Relaxed structures from a DFT study of Ca on Ba's site in BaTiO3 (R3m)

They can include metastable forms and reference structures, such as a clean host or a free molecule. Learned potentials proposed many of the starting structures, and made any amorphous part.

A periodic cell (Ba11CaO36Ti12), relaxed in r2SCAN with forces of up to 0.19 eV/Å left:
60
Lattice="-5.6797 6.5584 -4.6628 2.8399 8.198 4.6628 5.6797 6.5584 -4.6628" pbc="T T T"
Ba 0 9.833 -6.991
O -2.846 9.8 -6.896
O 2.849 9.797 -6.901
O -1.397 12.307 -6.9
O 1.405 12.307 -6.908
O 0.005 14.74 -6.903
O 1.456 17.242 -6.895
Ti 0.008 13.107 -5.956
Ba -2.843 11.471 -4.656
Ba 2.849 11.467 -4.663
Ba 0.003 16.397 -4.66
O -2.887 6.548 -4.574
O 2.893 6.543 -4.571
O -4.291 8.997 -4.575
O -1.397 9.028 -4.559
O 1.405 9.025 -4.564
O 4.305 8.984 -4.576
O 0.006 11.447 -4.58
O -1.446 13.958 -4.562
O 1.455 13.954 -4.577
O 4.236 13.955 -4.572
O 2.844 16.385 -4.559
O 1.431 18.909 -4.576
Ti 0.007 9.835 -3.578
Ti 5.681 9.783 -3.59
Ti 2.837 14.741 -3.577
Ba -0.003 3.293 -2.34
Ba -2.845 8.199 -2.331
Ba 2.849 8.191 -2.332
Ba 0.003 13.11 -2.343
Ba 5.676 13.097 -2.341
O -1.396 5.769 -2.244
O 1.402 5.77 -2.244
O 0.003 8.183 -2.23
O -1.441 10.696 -2.234
O 1.445 10.671 -2.236
O 4.225 10.664 -2.24
O 2.841 13.093 -2.244
O -2.839 13.151 -2.171
O -1.446 15.563 -2.171
O 1.376 15.58 -2.236
O 4.303 15.578 -2.23
Ti -0.001 6.556 -1.249
Ti -2.842 11.478 -1.226
Ti 2.839 11.47 -1.246
Ti -0.018 16.383 -1.231
Ti 5.694 16.383 -1.236
Ba -0.001 9.84 0.008
Ba 2.839 14.75 0
O 0 4.872 0.083
O 1.442 7.394 0.11
O 2.839 9.824 0.109
O 1.378 12.33 0.082
O 4.304 12.325 0.086
O -1.428 12.352 0.091
Ti 2.84 8.19 1.088
Ti -0.037 13.141 1.069
Ti 5.715 13.139 1.074
O 1.446 9.003 2.489
Ca 2.825 8.169 4.357

A periodic cell (Ba11CaO36Ti12, charge +2), relaxed in r2SCAN with forces of up to 0.11 eV/Å left:
60
Lattice="-5.6797 6.5584 -4.6628 2.8399 8.198 4.6628 5.6797 6.5584 -4.6628" pbc="T T T"
O 2.813 9.819 -6.971
O 0.032 14.655 -6.992
O 1.42 17.163 -6.965
O -2.821 9.737 -6.898
Ba 0.007 9.788 -6.889
O -1.369 12.26 -6.929
O 1.446 12.256 -6.876
Ti 0.029 13.091 -5.976
Ti -2.825 8.243 -5.81
Ba 0.03 6.563 -4.659
Ba -2.806 11.477 -4.692
O 2.93 6.551 -4.571
O -4.283 8.945 -4.629
O -1.446 8.955 -4.568
O 1.408 9.018 -4.555
O 4.315 8.993 -4.605
Ba 2.853 11.483 -4.615
O 1.482 13.947 -4.573
O 4.302 13.905 -4.615
O -1.412 13.97 -4.608
Ba 0.021 16.384 -4.646
O 2.889 16.372 -4.563
O 1.548 18.847 -4.609
O -0.006 11.405 -4.545
O 2.984 19.252 -4.502
Ti 5.662 9.857 -3.584
Ti 2.774 5.059 -3.464
Ti 0.078 9.836 -3.537
Ti 2.783 14.813 -3.531
Ti -2.648 5.016 -3.347
O -2.85 13.039 -2.409
O -1.384 5.74 -2.298
O 1.481 5.726 -2.302
Ba -2.833 8.199 -2.309
Ba 2.884 8.215 -2.304
O 4.268 10.636 -2.267
Ba 0.044 13.136 -2.326
Ba 5.691 13.138 -2.309
O 1.437 15.531 -2.253
O 0.012 8.157 -2.244
O 1.455 10.642 -2.25
O -1.389 10.695 -2.173
O 2.874 13.051 -2.219
O -1.454 15.51 -2.227
O 4.331 15.567 -2.233
Ti -2.876 11.446 -1.403
Ti 2.861 11.458 -1.232
Ti 5.735 16.363 -1.236
Ti 0.041 6.705 -1.061
Ca 0.077 0.305 -0.081
O 1.413 7.381 0.026
Ba 0.052 9.831 0.049
O 0.027 4.861 0.058
O 2.863 9.82 0.098
O 1.331 12.298 0.072
O 4.403 12.303 0.075
O -0.194 14.6 0.097
Ti 2.975 8.208 1.161
Ba 2.887 11.477 2.326
O 1.455 9.009 2.477

A periodic cell (Ba11CaO36Ti12, charge +4), relaxed in r2SCAN with forces of up to 0.36 eV/Å left:
60
Lattice="-5.6797 6.5584 -4.6628 2.8399 8.198 4.6628 5.6797 6.5584 -4.6628" pbc="T T T"
O 2.811 9.834 -6.969
O 0.033 14.66 -6.972
O 1.429 17.162 -6.975
O -2.847 9.77 -6.897
Ba 0.013 9.774 -6.912
O -1.381 12.263 -6.929
O 1.429 12.263 -6.928
Ti 0.011 13.068 -5.968
Ti -2.767 8.213 -5.816
Ba 0.03 6.559 -4.653
Ba -2.791 11.464 -4.668
O -3.041 6.446 -4.581
O 2.906 6.546 -4.564
O -4.295 8.947 -4.607
O -1.436 8.96 -4.583
O 1.417 9.02 -4.57
O 4.322 8.984 -4.598
O 0.025 11.415 -4.579
Ba 2.87 11.464 -4.625
O 4.307 13.925 -4.608
O -1.412 13.964 -4.603
O 1.501 13.959 -4.576
Ba 0.025 16.353 -4.623
O 2.908 16.469 -4.639
O 1.474 18.858 -4.612
O 2.859 19.282 -4.568
Ti 5.686 9.837 -3.593
Ti 0.101 9.839 -3.519
Ti 2.849 14.647 -3.482
Ti 2.75 5.044 -3.436
Ti -2.65 5.014 -3.341
O -2.821 13.109 -2.378
Ba 0.041 3.282 -2.328
O -1.388 5.749 -2.301
O 1.46 5.739 -2.287
Ba -2.815 8.164 -2.296
Ba 2.895 8.206 -2.296
O 1.461 10.666 -2.275
O 4.26 10.669 -2.264
Ba 0.047 13.117 -2.3
Ba 5.71 13.112 -2.283
O 2.874 13.157 -2.297
O 0.034 8.168 -2.243
O -1.381 10.699 -2.231
O -1.47 15.532 -2.246
O 1.4 15.564 -2.24
O 4.332 15.58 -2.245
Ti -2.861 11.263 -1.31
Ti 2.904 11.367 -1.173
Ti 5.721 16.352 -1.227
Ti 0.075 6.679 -1.071
Ca 0.07 0.339 -0.076
O 1.411 7.384 0.03
O 2.863 9.906 0.031
O 0.037 4.866 0.054
Ba 0.055 9.835 0.05
O 1.293 12.329 0.07
O 4.363 12.32 0.068
Ti 2.968 8.132 1.256
O 1.451 9.019 2.457

A periodic cell (Ba11CaO36Ti12, charge +3, atomic moments summing to 0.9 μB), relaxed in r2SCAN with forces of up to 0.27 eV/Å left:
60
Lattice="-5.6797 6.5584 -4.6628 2.8399 8.198 4.6628 5.6797 6.5584 -4.6628" pbc="T T T"
O 2.813 9.831 -6.98
O 0.018 14.66 -6.99
O 1.422 17.163 -6.966
O -2.822 9.77 -6.92
Ba 0.027 9.764 -6.897
O 1.415 12.248 -6.919
O -1.385 12.254 -6.935
Ti 0.016 13.077 -5.984
Ti -2.761 8.231 -5.825
Ba 0.034 6.561 -4.654
Ba -2.8 11.46 -4.673
O 2.944 6.544 -4.57
O -1.435 8.952 -4.589
O 1.418 9.008 -4.568
O 4.314 9 -4.607
O 0.007 11.4 -4.576
Ba 2.861 11.456 -4.622
O 4.287 13.93 -4.605
O -1.432 13.962 -4.585
O 1.494 13.957 -4.586
Ba 0.016 16.342 -4.64
O 2.901 16.478 -4.624
O 1.518 18.88 -4.618
O 2.861 19.309 -4.605
Ti 5.678 9.855 -3.612
Ti 0.113 9.849 -3.528
Ti 2.828 14.625 -3.463
Ti -2.633 5.024 -3.356
Ti 2.734 5.069 -3.436
O 1.452 5.749 -2.278
O -1.384 5.759 -2.288
Ba -2.831 8.153 -2.325
Ba 2.891 8.205 -2.298
O 1.459 10.649 -2.267
O 4.255 10.667 -2.26
O -2.817 13.097 -2.327
Ba 0.055 13.104 -2.312
O 2.874 13.149 -2.293
Ba 5.694 13.118 -2.298
O 0.025 8.164 -2.23
O -1.383 10.678 -2.227
O -1.46 15.537 -2.246
O 1.402 15.558 -2.247
O 4.332 15.575 -2.238
Ti -2.858 11.217 -1.312
Ti 2.896 11.347 -1.157
Ti 5.73 16.364 -1.244
Ti 0.066 6.705 -1.057
Ca 0.073 0.381 -0.042
O 1.38 2.425 0.046
O 2.867 9.889 0.043
O 0.018 4.886 0.057
O 1.426 7.377 0.058
Ba 0.06 9.818 0.055
O 1.323 12.323 0.064
O 4.376 12.323 0.066
O -0.2 14.632 0.081
Ti 2.977 8.137 1.268
Ba 2.88 11.48 2.328
O 1.458 9.022 2.452

A periodic cell (Ba11CaO36Ti12, charge +4), relaxed in r2SCAN with forces of up to 0.43 eV/Å left:
60
Lattice="-5.6797 6.5584 -4.6628 2.8399 8.198 4.6628 5.6797 6.5584 -4.6628" pbc="T T T"
Ca 0.028 13.125 -8.946
O -1.334 12.309 -6.954
O 1.395 12.293 -6.954
O -2.804 9.797 -6.888
Ba -0.002 9.819 -6.921
O 0.03 14.688 -6.921
Ti 0.025 13.089 -5.878
Ti 2.717 8.239 -5.741
Ba 2.853 11.456 -4.68
Ba 0.041 16.388 -4.669
O -2.877 6.534 -4.577
O 2.952 6.514 -4.581
Ba -0.007 6.551 -4.623
O -4.277 8.939 -4.585
O 4.329 8.934 -4.578
O 1.459 8.983 -4.6
O 0.027 11.435 -4.574
O -1.409 13.887 -4.56
O 1.476 13.942 -4.572
O 4.26 13.933 -4.565
O 2.88 16.39 -4.572
O 1.501 18.865 -4.597
O -1.375 9.033 -4.53
Ti 5.67 9.79 -3.603
Ti -0.089 9.909 -3.475
Ti 2.863 14.613 -3.466
Ba 0.015 3.292 -2.329
O 1.431 5.739 -2.271
O -1.39 5.751 -2.258
Ba -2.828 8.177 -2.296
Ba 2.842 8.181 -2.347
O -1.394 10.732 -2.259
O 1.465 10.675 -2.258
O 4.251 10.66 -2.27
Ba 0.021 13.126 -2.297
O 2.846 13.106 -2.271
Ba 5.666 13.061 -2.327
O -1.309 15.603 -2.335
O 5.732 17.915 -2.251
O 0.021 8.171 -2.214
O -4.127 10.764 -2.24
O 4.321 15.54 -2.231
O 1.444 15.575 -2.231
Ti 2.854 11.43 -1.254
Ti 0.007 6.56 -1.245
Ti -0.031 16.374 -1.203
Ti -2.851 11.296 -0.947
Ba 2.824 4.882 -0.012
Ba 0.019 9.819 0.039
O 2.87 9.869 0.022
O -1.456 12.397 0.014
O 0.016 4.836 0.07
O 1.512 7.372 0.112
O 1.378 12.323 0.067
O 4.336 12.319 0.072
Ti 2.929 8.274 0.936
Ti -0.002 13.131 1.075
Ti 5.683 13.139 1.093
O 1.508 8.952 2.406
O 2.286 7.796 2.803

A periodic cell (Ba11CaO36Ti12, charge +3, atomic moments summing to 0.9 μB), relaxed in r2SCAN with forces of up to 0.40 eV/Å left:
60
Lattice="-5.6797 6.5584 -4.6628 2.8399 8.198 4.6628 5.6797 6.5584 -4.6628" pbc="T T T"
Ca -0.029 13.046 -8.987
O -1.339 12.342 -6.985
O 1.397 12.313 -6.95
O 0.023 14.711 -6.979
O 2.917 9.721 -6.899
O -2.806 9.848 -6.912
Ba -0.031 9.85 -6.947
O 1.463 17.255 -6.92
Ti 0.006 13.103 -5.911
Ti 2.636 8.288 -5.683
O 4.328 8.884 -4.657
Ba 2.83 11.502 -4.675
O -1.395 13.951 -4.664
O -2.905 6.554 -4.6
Ba -0.06 6.577 -4.639
O 2.902 6.564 -4.594
O -4.285 8.995 -4.621
O 1.416 9.036 -4.592
O 0 11.481 -4.593
O 1.461 13.984 -4.585
O 4.259 13.959 -4.601
O 2.84 16.443 -4.604
O 1.476 18.914 -4.628
O -1.397 9.068 -4.549
Ti 5.676 9.765 -3.615
Ti 2.761 4.975 -3.536
Ti -0.159 9.957 -3.477
Ti 2.798 14.689 -3.495
O -1.327 15.652 -2.361
Ba -0.004 3.328 -2.335
O -1.393 5.777 -2.255
O 1.437 5.757 -2.288
Ba -2.857 8.205 -2.323
Ba 2.816 8.214 -2.332
O 1.425 10.704 -2.256
O 4.179 10.657 -2.261
O -1.429 10.753 -2.284
O 2.828 13.142 -2.293
Ba 5.612 13.063 -2.321
Ba -0.016 13.153 -2.304
O 1.444 15.606 -2.267
O -0.003 8.198 -2.232
O 4.378 15.573 -2.248
Ti 2.795 11.469 -1.254
Ti -0.063 16.409 -1.255
Ti -0.074 6.626 -1.219
Ti -2.938 11.401 -1.018
Ba 2.789 4.931 -0.01
Ba -0.048 9.88 0.023
Ba 5.67 9.875 -0.022
O -0.021 4.841 0.079
O 1.456 7.436 0.097
O 2.78 9.876 0.104
O 4.302 12.346 0.07
O -1.443 12.363 0.084
O 1.376 12.353 0.058
Ti 2.938 8.226 0.927
Ti -0.04 13.156 1.056
O 2.839 6.705 2.412
O 2.139 7.945 2.766

A periodic cell (Ba11CaO36Ti12, charge +2), relaxed in r2SCAN with forces of up to 0.28 eV/Å left:
60
Lattice="-5.6797 6.5584 -4.6628 2.8399 8.198 4.6628 5.6797 6.5584 -4.6628" pbc="T T T"
Ca -0.058 13.066 -9.018
Ba -0.039 9.858 -6.953
O -1.341 12.337 -6.981
O 0.029 14.71 -6.971
O 2.919 9.712 -6.896
O -2.806 9.848 -6.911
O 1.404 12.314 -6.943
O 1.469 17.249 -6.911
Ti -0.005 13.105 -5.921
Ti 2.644 8.284 -5.692
Ba 2.838 11.498 -4.674
O -1.4 13.948 -4.661
O -2.899 6.555 -4.6
Ba -0.051 6.58 -4.641
O 2.887 6.559 -4.576
O 4.334 8.875 -4.649
O -4.284 8.997 -4.62
O 1.421 9.038 -4.598
O 0.006 11.483 -4.589
O 1.467 13.985 -4.58
O 4.258 13.96 -4.6
O 2.848 16.448 -4.601
O 1.472 18.916 -4.629
O -1.387 9.074 -4.545
Ti 5.675 9.759 -3.623
Ti -0.155 9.957 -3.482
Ti 2.796 14.693 -3.491
O -1.302 15.651 -2.369
Ba -0.008 3.321 -2.327
O -1.391 5.778 -2.255
O 1.432 5.752 -2.284
Ba -2.86 8.21 -2.327
Ba 2.818 8.213 -2.335
O 4.178 10.649 -2.25
O -1.425 10.761 -2.283
O 2.828 13.136 -2.287
Ba 5.626 13.053 -2.33
Ba -0.023 13.158 -2.308
O 1.465 15.606 -2.26
O 0 8.198 -2.233
O 1.427 10.7 -2.25
O 4.385 15.56 -2.247
Ti 2.795 11.468 -1.251
Ti -0.061 16.407 -1.273
Ti -0.074 6.625 -1.224
Ti -2.951 11.401 -1.04
Ba 2.784 4.926 -0.01
Ba -0.044 9.876 0.023
Ba 5.674 9.87 -0.021
O -0.019 4.84 0.082
O 1.459 7.433 0.08
O 2.777 9.874 0.118
O 4.298 12.338 0.07
O -1.438 12.364 0.091
O 1.378 12.355 0.06
Ti 2.921 8.217 0.95
Ti -0.05 13.16 1.056
Ti 5.6 13.175 1.119
O 2.838 6.722 2.419
O 2.083 7.98 2.752

A periodic cell (Ba11CaO36Ti12, charge +2), relaxed in r2SCAN with forces of up to 0.19 eV/Å left:
60
Lattice="-5.6797 6.5584 -4.6628 2.8399 8.198 4.6628 5.6797 6.5584 -4.6628" pbc="T T T"
Ba -0.02 9.863 -6.978
O -2.814 9.802 -6.938
O 2.814 9.817 -6.937
O 1.386 12.3 -6.936
O -0.012 14.714 -6.937
O 1.462 17.277 -6.818
O -1.44 12.268 -6.737
Ti -0.033 13.097 -5.957
O -2.908 6.567 -4.595
O 1.458 8.917 -4.569
O -4.295 8.998 -4.579
O -1.383 8.999 -4.575
O 4.277 8.957 -4.596
Ba -2.859 11.463 -4.594
Ba 2.833 11.489 -4.649
O -1.41 13.973 -4.55
O 1.48 13.975 -4.57
O 4.258 13.963 -4.592
O 0.061 11.382 -4.55
O 2.828 16.447 -4.523
Ti 0.039 9.778 -3.602
Ti 5.643 9.772 -3.601
Ti 2.807 14.773 -3.554
Ti 2.621 4.797 -3.274
Ba 0.037 13.098 -2.36
O 1.4 5.754 -2.265
Ba -2.878 8.196 -2.323
Ba 2.859 8.159 -2.306
O -1.41 10.653 -2.258
Ba 5.673 13.093 -2.335
O -1.412 5.768 -2.236
O 0.005 8.153 -2.228
O 1.458 10.635 -2.236
O 4.232 10.648 -2.245
O -2.789 13.125 -2.21
O 2.849 13.083 -2.241
O -1.421 15.582 -2.175
O 1.393 15.575 -2.235
O 4.325 15.555 -2.196
Ti -2.716 11.447 -1.3
Ti 2.84 11.433 -1.259
Ti 5.696 16.468 -1.311
Ti -0.114 6.601 -1.186
Ti -0.021 16.295 -1.179
Ba 0.024 9.832 -0.002
Ba 5.659 9.805 0.002
Ba 2.804 14.72 0.002
O -0.011 4.852 0.089
O 1.452 7.375 0.102
O 2.843 9.814 0.095
O 1.322 12.341 0.095
O 4.28 12.306 0.132
O -1.498 12.369 0.083
O 6.967 13.09 0.072
O 6.177 14.389 0.122
Ti 2.835 8.169 1.09
Ti -0.084 13.13 1.065
Ba 2.776 11.454 2.339
O 1.448 9.028 2.459
Ca 2.924 8.265 4.409

A periodic cell (Ba11CaO36Ti12), relaxed in r2SCAN with forces of up to 0.17 eV/Å left:
60
Lattice="-5.6797 6.5584 -4.6628 2.8399 8.198 4.6628 5.6797 6.5584 -4.6628" pbc="T T T"
Ba -0.05 9.833 -6.991
O -1.346 12.295 -7.031
O 1.45 12.261 -7.018
O 0.025 14.663 -7.03
Ti -0.108 13.141 -5.878
Ti 2.734 8.239 -5.849
Ba -0.046 6.561 -4.657
O -4.241 8.938 -4.676
O 1.474 8.966 -4.658
Ba 2.795 11.472 -4.67
O -1.366 13.896 -4.704
O 1.457 13.941 -4.654
O 2.855 16.434 -4.675
O 1.487 18.881 -4.681
O 2.946 6.512 -4.615
Ca 5.368 6.665 -4.562
O 4.333 8.922 -4.625
O -1.388 9.005 -4.619
O 0.018 11.424 -4.643
Ti 2.733 4.947 -3.509
Ti -0.119 9.872 -3.524
Ti 5.575 9.857 -3.517
Ti 2.721 14.692 -3.454
O 4.3 10.603 -2.356
O 2.856 13.134 -2.358
O 1.463 15.537 -2.355
Ba -0.05 3.28 -2.326
O -1.381 5.737 -2.296
O 1.475 5.708 -2.339
Ba -2.887 8.196 -2.329
O 0.024 8.152 -2.287
Ba 2.787 8.198 -2.299
O -1.372 10.631 -2.35
O -4.227 10.655 -2.305
O 1.456 10.663 -2.302
O -2.81 13.127 -2.335
Ba -0.053 13.11 -2.319
Ba 5.633 13.099 -2.313
O -1.391 15.563 -2.31
O 4.308 15.563 -2.293
O 0.017 17.985 -2.303
O 5.704 17.976 -2.291
Ti -0.124 6.598 -1.192
Ti -0.148 16.405 -1.175
Ti -2.956 11.449 -1.105
Ti 2.712 11.421 -1.11
O 0.013 4.846 0.03
Ba 2.792 4.913 -0.008
O -1.377 7.349 -0.012
Ba -0.051 9.827 0.023
Ba 5.629 9.825 0.012
O 2.846 9.875 0
O -1.395 12.31 0.018
O 1.452 12.281 -0.021
O 4.307 12.316 0.021
O 0.012 14.724 0.019
O 1.457 7.388 0.062
Ti -0.162 13.186 1.109
Ti 2.734 8.13 1.268
O 1.503 8.959 2.408

A periodic cell (Ba25CaO78Ti26), relaxed in r2SCAN:
130
Lattice="-2.8399 11.4772 -4.6628 -8.5196 -1.6396 -9.3255 -5.6797 6.5584 9.3255" pbc="T T T"
O -9.919 4.112 -11.557
O -9.963 9.031 -11.576
Ti -11.358 9.833 -10.625
Ba -8.524 8.196 -9.324
O -8.52 3.224 -9.231
O -9.962 5.743 -9.224
O -11.358 8.167 -9.236
O -12.807 10.673 -9.237
O -9.91 10.675 -9.236
O -7.121 10.671 -9.227
O -14.2 13.092 -9.228
Ti -8.519 1.584 -8.253
Ti -11.358 6.557 -8.245
Ti -8.521 11.471 -8.244
Ba -8.52 4.903 -6.993
Ba -11.356 9.837 -7.001
Ba -5.682 9.833 -6.992
O -8.519 -0.026 -6.912
O -9.97 2.459 -6.899
O -7.066 2.463 -6.896
O -11.36 4.889 -6.892
O -5.678 4.895 -6.893
O -12.803 7.395 -6.893
O -9.914 7.391 -6.892
O -7.126 7.388 -6.896
O -8.521 9.811 -6.897
O -12.75 12.312 -6.898
O -9.959 12.313 -6.893
Ti -11.354 3.268 -5.911
Ti -5.68 3.273 -5.91
Ti -8.516 8.195 -5.908
Ti -11.358 13.118 -5.908
Ba -8.515 1.634 -4.66
Ba -11.357 6.555 -4.657
Ba -5.676 6.563 -4.658
Ba -14.198 11.488 -4.659
Ba -8.515 11.476 -4.658
O -5.672 1.617 -4.558
O -9.908 4.11 -4.567
O -7.119 4.113 -4.563
O -4.229 4.118 -4.558
O -8.516 6.536 -4.558
O -12.754 9.038 -4.568
O -9.96 9.031 -4.559
O -7.051 9.045 -4.567
O -4.245 9.08 -4.568
O -11.358 11.455 -4.564
O -5.625 11.461 -4.568
O -15.633 14.001 -4.568
O -12.827 13.966 -4.569
O -9.918 13.953 -4.561
Ti -8.514 4.914 -3.578
Ti -2.834 4.922 -3.573
Ti -11.361 9.838 -3.578
Ti -5.64 9.86 -3.588
Ti -14.24 14.783 -3.589
Ba -11.354 3.278 -2.33
Ba -5.669 3.273 -2.323
Ba -14.198 8.2 -2.326
Ba -8.516 8.199 -2.326
Ba -2.84 8.204 -2.327
Ba -11.371 13.121 -2.332
Ba -5.675 13.11 -2.33
O -4.212 0.824 -2.226
O -2.819 3.239 -2.229
O -8.515 3.255 -2.234
O -12.805 5.724 -2.164
O -9.983 5.746 -2.229
O -4.279 5.747 -2.228
O -7.076 5.754 -2.23
O -11.378 8.159 -2.231
O -5.666 8.171 -2.236
O -12.803 10.673 -2.235
O -9.918 10.668 -2.23
O -7.12 10.682 -2.235
O -4.235 10.672 -2.249
O -14.213 13.089 -2.235
O -8.526 13.094 -2.228
O -12.763 15.602 -2.237
Ti -2.82 1.625 -1.228
Ti -11.378 6.546 -1.229
Ti -5.675 6.559 -1.247
Ti -14.202 11.475 -1.247
Ti -8.52 11.474 -1.247
Ba -8.525 4.921 0.004
Ba -2.834 4.91 0.007
Ba -11.365 9.832 0.004
Ba -5.677 9.836 0.001
Ba -8.522 14.755 0.01
O -1.377 2.419 0.094
O -4.276 2.468 0.106
O -11.411 4.906 0.095
O -5.68 4.891 0.102
O -12.818 7.341 0.095
O -9.924 7.391 0.105
O -7.125 7.395 0.101
O -4.236 7.387 0.103
O -8.52 9.814 0.101
O -12.759 12.307 0.1
O -9.967 12.31 0.103
O -7.08 12.314 0.103
O -11.366 14.728 0.095
Ti -5.68 3.278 1.089
Ti -8.521 8.198 1.088
Ti -11.364 13.112 1.084
Ti -5.674 13.113 1.079
Ba -11.365 6.555 2.333
Ba -5.679 6.559 2.342
Ba -8.52 11.487 2.34
O -7.126 4.115 2.433
O -4.241 4.112 2.436
O -8.518 6.537 2.435
O -9.956 9.033 2.435
O -7.074 9.036 2.433
O -5.68 11.458 2.43
O -9.914 13.975 2.435
O -7.126 13.976 2.437
O -8.52 16.43 2.497
Ti -8.528 4.916 3.413
Ti -5.677 9.843 3.416
Ti -8.519 14.774 3.435
Ba -8.515 8.198 4.674
O -7.075 5.752 4.779
O -4.282 5.752 4.78
O -5.678 8.177 4.778
O -7.12 10.681 4.761
O -8.519 13.106 4.768
Ti -5.678 6.556 5.761
O -7.072 7.361 7.161
Ca -5.689 6.538 9.083

A periodic cell (Ba25CaO78Ti26, charge +2), relaxed in r2SCAN with forces of up to 0.14 eV/Å left:
130
Lattice="-2.8399 11.4772 -4.6628 -8.5196 -1.6396 -9.3255 -5.6797 6.5584 9.3255" pbc="T T T"
O -9.928 4.127 -11.548
O -9.961 9.001 -11.513
Ti -11.365 9.835 -10.605
Ba -8.539 8.22 -9.264
O -8.532 3.263 -9.229
O -9.966 5.765 -9.209
O -11.377 8.174 -9.194
O -12.814 10.686 -9.231
O -9.919 10.689 -9.22
O -7.134 10.674 -9.218
O -14.205 13.106 -9.207
Ti -8.539 1.669 -8.223
Ti -11.373 6.569 -8.216
Ti -8.526 11.491 -8.237
Ba -8.527 4.927 -6.978
Ba -11.361 9.848 -6.989
Ba -5.694 9.884 -6.952
O -8.524 -0.06 -6.938
O -9.96 2.475 -6.89
O -7.087 2.471 -6.893
O -11.35 4.906 -6.876
O -5.696 4.896 -6.9
O -12.809 7.401 -6.868
O -9.911 7.407 -6.866
O -7.127 7.393 -6.889
O -8.523 9.818 -6.867
O -12.757 12.315 -6.89
O -9.974 12.33 -6.877
Ti -11.359 3.306 -5.891
Ti -5.684 3.299 -5.908
Ti -8.524 8.202 -5.893
Ti -11.363 13.126 -5.913
Ba -8.52 1.647 -4.654
Ba -8.532 11.505 -4.653
O -7.13 4.132 -4.554
O -4.242 4.144 -4.561
Ba -11.358 6.578 -4.636
Ba -5.688 6.566 -4.636
O -4.157 9.044 -4.581
Ba -14.178 11.463 -4.641
O -12.969 13.97 -4.555
O -5.685 1.626 -4.546
O -9.923 4.125 -4.542
O -8.52 6.553 -4.535
O -12.753 9.056 -4.549
O -9.947 9.052 -4.533
O -6.958 9.052 -4.546
O -11.362 11.471 -4.545
O -5.617 11.482 -4.515
O -9.951 13.971 -4.543
Ti -8.512 4.925 -3.564
Ti -2.846 4.962 -3.585
Ti -11.358 9.863 -3.574
Ti -5.773 9.99 -3.422
Ti -14.06 14.904 -3.328
Ba -11.346 3.316 -2.31
Ba -5.673 3.288 -2.321
Ba -14.211 8.228 -2.323
Ba -8.528 8.205 -2.304
O -14.285 13.13 -2.285
Ba -11.368 13.139 -2.322
Ba -5.682 13.164 -2.301
O -12.794 15.616 -2.265
O -4.222 0.837 -2.205
O -2.828 3.249 -2.213
O -8.534 3.266 -2.214
O -12.847 5.719 -2.179
O -10.015 5.75 -2.186
O -7.097 5.762 -2.218
O -4.298 5.759 -2.22
O -11.393 8.154 -2.207
O -5.682 8.178 -2.203
Ba -2.881 8.177 -2.216
O -12.816 10.707 -2.22
O -9.914 10.676 -2.211
O -7.092 10.679 -2.243
O -4.248 10.654 -2.222
O -8.532 13.082 -2.22
Ti -2.829 1.654 -1.221
Ti -11.371 6.588 -1.194
Ti -5.694 6.572 -1.238
Ti -14.223 11.496 -1.243
Ti -8.597 11.533 -1.183
Ca -14.179 5.262 -0.08
Ba -8.511 4.939 0.018
Ba -2.851 4.93 0.018
Ba -11.385 9.842 0.019
Ba -5.69 9.849 0.044
Ba -8.503 14.778 -0.028
O -1.381 2.448 0.113
O -4.297 2.487 0.122
O -11.597 4.82 0.128
O -5.699 4.901 0.112
O -12.85 7.356 0.103
O -9.968 7.362 0.117
O -7.153 7.395 0.116
O -4.25 7.396 0.131
O -8.537 9.803 0.104
O -12.779 12.335 0.082
O -9.966 12.302 0.072
O -7.091 12.328 0.125
O -11.381 14.736 0.095
Ti -5.691 3.305 1.084
Ti -8.528 8.205 1.105
Ti -11.4 13.147 1.083
Ti -5.657 13.125 1.086
Ba -8.526 11.468 2.342
O -8.559 16.334 2.277
O -7.143 4.134 2.449
O -4.239 4.136 2.444
O -8.54 6.547 2.44
Ba -11.38 6.603 2.367
Ba -5.664 6.587 2.354
O -9.973 9.043 2.441
O -7.089 9.039 2.436
O -5.685 11.458 2.444
O -9.97 13.921 2.385
O -7.092 14.001 2.501
Ti -8.582 14.738 3.281
Ti -5.69 9.847 3.433
Ti -8.404 5.029 3.53
O -7.134 5.769 4.726
Ba -8.524 8.236 4.698
O -4.288 5.792 4.765
O -5.7 8.179 4.792
O -7.132 10.693 4.769
O -8.503 13.131 4.762
O -8.403 16.009 4.841
Ti -5.618 6.594 5.837
O -7.084 7.365 7.182

A periodic cell (Ba11CaO36Ti12), relaxed in r2SCAN with forces of up to 0.16 eV/Å left:
60
Lattice="-5.6797 6.5584 -4.6628 2.8399 8.198 4.6628 5.6797 6.5584 -4.6628" pbc="T T T"
Ba 0.015 9.85 -6.963
O -2.819 9.815 -6.879
O 2.87 9.808 -6.876
O -1.36 12.324 -6.887
O 1.431 12.323 -6.89
O 0.035 14.751 -6.883
O 1.481 17.257 -6.866
Ti 0.035 13.118 -5.939
Ba 0.019 6.573 -4.639
O 4.347 8.982 -4.553
Ba -2.81 11.49 -4.638
O 0.038 11.457 -4.552
Ba 2.871 11.483 -4.642
O 1.473 13.969 -4.563
Ba 0.016 16.413 -4.627
O 1.47 18.937 -4.553
O 2.951 6.549 -4.544
O -2.833 6.56 -4.548
O -4.247 9.022 -4.55
O -1.364 9.044 -4.538
O 1.442 9.032 -4.543
O -1.426 13.977 -4.534
O 4.259 13.97 -4.549
O 2.867 16.401 -4.541
Ti 5.704 9.795 -3.567
Ti 0.02 9.851 -3.555
Ti 2.848 14.754 -3.551
Ba 0.017 3.298 -2.315
Ba -2.813 8.209 -2.312
Ba 2.872 8.204 -2.304
Ba 0.019 13.132 -2.314
Ba 5.689 13.114 -2.316
O -1.365 5.775 -2.214
O 1.435 5.774 -2.228
O 0.03 8.191 -2.204
O -1.413 10.706 -2.219
O 1.468 10.682 -2.213
O 4.249 10.675 -2.22
O 2.862 13.108 -2.222
O 1.402 15.594 -2.222
O 4.319 15.592 -2.206
O -2.821 13.166 -2.15
O -1.428 15.579 -2.14
Ti 0.02 6.568 -1.228
Ti -2.822 11.495 -1.201
Ti 2.852 11.482 -1.222
Ti -0.016 16.389 -1.201
Ti 5.695 16.402 -1.209
Ba 0.025 9.857 0.034
O 0.03 4.88 0.113
O 1.464 7.403 0.132
O 2.86 9.841 0.134
O 1.406 12.341 0.11
O 4.333 12.343 0.108
O -1.398 12.364 0.113
Ti 2.86 8.204 1.115
Ti 5.723 13.142 1.108
Ti -0.024 13.155 1.09
O 1.46 9.014 2.512
Ca 2.721 8.163 4.434
